Simulation summary

crystal  symmetry  experimental value  functional  mean atomic volume [Å³ per atom]
Heusler SnFeRu2  -  volume 14.91 Å³/atom (diffraction)  r2SCAN+rVV10  14.6
W4TiC5  #166  -  PBE  10.3